Computed values

Within SCAN, monoclinic GeSi3C3Sn in No. 5 (ε_biax = +4.5% in the (001) plane) is found to have a cell volume per atom of 15 Å^3/atom. rhombohedral BiFeO3 in No. 161 was studied in SevenNet-0 (machine-learned potential) (remark: not the ground state), where its cell volume per atom equals 13 Å^3/atom. Experiment gives it a volume of 12.40 Å³/atom (10 K, diffraction). Within PBE+D3(BJ), 1T-RhTe2 is found to have a cell volume per atom of 23 Å^3/atom. In experiments on RhTe2 (Pa-3), the volume is 22.27 Å³/atom (diffraction). CsCl-type ScCu was studied in r²SCAN, where its cell volume per atom equals 17 Å^3/atom. In the lab, ScCu (Pm-3m) shows a volume of 17.26 Å³/atom (diffraction). Within MACE-MPA-0 (machine-learned potential), Pb2TiSnO6 in P4mm (+1.2% biaxial strain in the (110) plane) is found to have a cell volume per atom of 14 Å^3/atom. orthorhombic ordered NbAs0.25P0.75 in No. 25 (ε_biax = +1% in the (001) plane) was studied in r²SCAN, where its cell volume per atom equals 17 Å^3/atom. Within GGA-PBE, hexagonal perovskite CsMgCl3 (uniaxial strain ∥ [0001]: +0.75%) is found to have a cell volume per atom of 30 Å^3/atom. triclinic Re2O4Cl5 in No. 1 (ε_biax = -0.75% in the (001) plane) was studied in r2SCAN+rVV10, where its cell volume per atom equals 21 Å^3/atom. Measurements on unstrained Re2O4Cl5 (P1) find a volume of 22.82 Å³/atom (diffraction). orthorhombic PbZrO3 in No. 38 (ε_biax = -0.5% in the (010) plane) was studied in GGA-PBEsol, where its cell volume per atom equals 14 Å^3/atom. Experimentally, unstrained PbZrO3 (Amm2) has a volume of 14.36 Å³/atom (diffraction). Within GGA-PBEsol, monoclinic ZrMoO4 in No. 4 is found to have a cell volume per atom of 11 Å^3/atom. Within r²SCAN, Fe4Ni in R-3m is found to have a cell volume per atom of 12 Å^3/atom. Within LDA, orthorhombic ordered SrHf0.5Ti0.5O3 in No. 38 is found to have a cell volume per atom of 13 Å^3/atom. Within LDA, Sn2SbCl in P-6m2 is found to have a cell volume per atom of 29 Å^3/atom. Within SevenNet-0 (machine-learned potential), monoclinic Co3NiC2 in No. 6 is found to have a cell volume per atom of 9 Å^3/atom. Within rev-vdW-DF2, SrFI in P4/nmm is found to have a cell volume per atom of 27 Å^3/atom. hexagonal KCa4AsO3 in No. 187 (ε_biax = -3% in the (10-10) plane) was studied in GGA-PBE, where its cell volume per atom equals 24 Å^3/atom. Te2As2S in C2/m (-1.2% biaxial strain in the (100) plane) was studied in PBE+D3(BJ), where its cell volume per atom equals 24 Å^3/atom. Within EAM (force field), hexagonal ordered W0.5Mo0.5Co3 in No. 187 (uniaxial strain ∥ [0001]: -1%) is found to have a cell volume per atom of 12 Å^3/atom. body-centered cubic V was studied in MEAM (force field), where its cell volume per atom equals 13 Å^3/atom. As measured, V (Im-3m) has a volume of 13.85 Å³/atom (300 K, diffraction). hexagonal-diamond Ge in No. 194 (ε_biax = -2% in the (0001) plane) was studied in GFN1-xTB (tight binding), where its cell volume per atom equals 24 Å^3/atom. Measurements on unstrained Ge (Fd-3m) find a volume of 22.64 Å³/atom (298 K, diffraction). monoclinic ordered Sn0.25Ge0.125Si0.625 in No. 6 (ε_biax = +4.5% in the (100) plane) was studied in GGA-PBEsol, where its cell volume per atom equals 26 Å^3/atom. Within PET-OMat-S (machine-learned potential), rhombohedral Fe3CdSn in No. 160 (ε_biax = +1.5% in the (0001) plane) is found to have a cell volume per atom of 16 Å^3/atom. Within PET-OMat-S (machine-learned potential), monoclinic ordered PtNiGe0.5Si1.5 in No. 6 (uniaxial strain ∥ [001]: +3.6%) is found to have a cell volume per atom of 14 Å^3/atom. tetragonal MgSc2Ga2 in No. 127 was studied in PET-OMat-S (machine-learned potential) (remark: doubtful: it relaxed to a cell whose proportions differ from the given one's by over 8%), where its cell volume per atom equals 20 Å^3/atom. Experimentally, it has a volume of 20.07 Å³/atom (293 K, diffraction).